DFT results

PBEsol+D3(BJ) gives ZnCdSeTe [P3m1] (remark: doubtful) a mean electronic relative permittivity of 8.501 and a long-wavelength refractive index (mean over directions) of 2.916.
Experiment gives SiC (P63mc) an electronic permittivity of 6.51 (in the basal plane, long-wavelength limit of Cauchy fit to measured indices) and a refractive index of 2.6686 (2H, at 500 nm). Experiment gives SiC (6-layer polytype, P63mc) a size of the birefringence of 0.043 (at 589 nm, Thibault's sodium-light value). PBE+D3(BJ) gives wurtzite SiC (B4-type starting model) a mean electronic relative permittivity of 7.056, a long-wavelength refractive index (mean over directions) of 2.656 and a birefringence (extraordinary less ordinary index) of 0.069.
GGA-PBEsol gives Ga3AlAs4 [P3m1] (remark: doubtful) a mean electronic relative permittivity of 13.05 and a long-wavelength refractive index (mean over directions) of 3.613.
PBE+D3(BJ) gives CaMgCl4 [C2/m] (ordered C2/m structure with 50% unlike-atom pairs) a mean electronic relative permittivity of 2.846.
As measured, Ta2O5 (phase not stated) at ambient pressure has an electronic permittivity of 4.8 and a refractive index of 2.28 (at 400 nm). GGA-PBE predicts that Ta2O5 [Pmmn] (at 3 GPa) has a mean electronic relative permittivity of 5.404 and a long-wavelength refractive index (mean over directions) of 2.325.
DFT-LDA gives BaCdPF [P4/nmm] (+4.5% biaxial strain in the (001) plane, other dimensions held) (remark: doubtful) a mean electronic relative permittivity of 8.066 and a long-wavelength refractive index (mean over directions) of 2.840.
GGA-PBE predicts that AsPS4 [I-4] (remark: doubtful) has a mean electronic relative permittivity of 7.476 and a long-wavelength refractive index (mean over directions) of 2.734.
In experiments on CsCl (Pm-3m) at ambient pressure, the electronic permittivity is 2.62 (square of refractive index) and the refractive index is 1.6418 (at 589 nm). GGA-PBEsol gives α-CsCl [Pm-3m] (at 0.5 GPa) a mean electronic relative permittivity of 3.025, a long-wavelength refractive index (mean over directions) of 1.739 and a birefringence (extraordinary less ordinary index) of 0.000.